Calculated properties

| compound | symmetry | method | computed energy band gap [eV] | experiment |
|---|---|---|---|---|
| Ca8Mg8(NO4)(AsO4)7F8 | C2 | r2SCAN meta-GGA | 4.78 | - |
| Gd4N2Se3 | C2/m | HSE06 hybrid DFT | 2.18 | - |
| TaW4N6 | P63/mcm | r2SCAN meta-GGA | 0.00 | - |
| Ba3AlSb3 | Cmce | DD-r2SCANH with spin-orbit coupling | 1.02 | - |
| HfZr3O8 | P1 | G0W0 with spin-orbit coupling | 5.87 | - |
| AgScO2 | P63/mmc | HSE06 hybrid DFT | 3.57 | AgScO2 (R-3m): optical gap 3.8 eV (powder, diffuse reflectance) |
| Pt3Te2 | P-3m1 | r2SCAN meta-GGA | 0.00 | - |
| YMoN3 | C2/c | G0W0 with spin-orbit coupling | 3.08 | - |